TiTc2Ge (space group Fm-3m) by r²SCAN => largest atomic moment 0.11 μB, magnetisation 0.04 T, size of the spin polarisation at Fermi level 5 %
cubic Hf3Pd4Sn4 (space group No. 215) by r²SCAN => magnetic moment 0.0 μB per atom
monoclinic Cr9Li5O14 (space group No. 6) by r²SCAN+U => formation energy -2.2 eV per atom
trigonal AgTe4YZn2 (space group No. 156) by r²SCAN+rVV10 => magnetic moment 0.0 μB per atom
monoclinic As2Au2BeCs2 (space group No. 12) by r²SCAN => volume 35 Å³ per atom
monoclinic Ca2O6ReTi (space group No. 11) by r²SCAN => density 5.96 g/cm³, energy above competing phases 6 meV/atom, cohesive energy 6.23 eV/atom
hexagonal osmium monoboride (space group No. 194) by r²SCAN => bulk modulus 356 GPa; vs measured: OsB (P-6m2): bulk modulus 431 GPa (powder)
vacancy-ordered double perovskite rubidium hafnium chloride by HSEsol => magnetic moment 0.0 μB per atom
hexagonal F3ITh (space group No. 187) by r²SCAN => formation energy -3.5 eV per atom
rhombohedral C2GdTa (space group No. 166) by r²SCAN => magnetic moment 0.0 μB per atom
Gd6S11 (space group Pm) by PBE => magnetic moment 0.0 μB per atom
NaAgHgO2 (space group Cmcm) by r²SCAN+rVV10 => volume 15 Å³ per atom
tetragonal Ir3NbTiZn (space group No. 129) by r²SCAN => shear modulus 109 GPa, Young's modulus 287 GPa
SrRh2P2 (space group I4/mmm) by r²SCAN => formation energy -1.1 eV per atom
rhombohedral Li3Mn4O7 (space group No. 146) by r²SCAN => formation energy -2.1 eV per atom
CuPd2F6 (space group P21/c) by r²SCAN => largest atomic moment 1.32 μB, magnetisation 0.00 T